Task: estimate the r²SCAN result for Mn3Fe3Ga2(112) [P-4m2].
Answer: workfunction 4.7 eV

Q: What does r²SCAN give for In3CrO6 [Ia-3]?
A: The spin-spiral energy gain over the lowest collinear state is 0.0 meV per magnetic atom, the spin-spiral rotation angle per unit length is 0 ° per nm and the canting angle from collinear alignment of the spin spiral's closest spins that rotate relative to each other is 0.00 deg.

Task: estimate the r²SCAN result for YZr5O12 [P1].
Answer: incompressibility 197 GPa

Q: What does r²SCAN give for monoclinic double perovskite Sr2CaMoO6?
A: The calculated energy gap is 2.8 eV.
As measured, it has a band gap of 2.7 eV (powder, diffuse reflectance).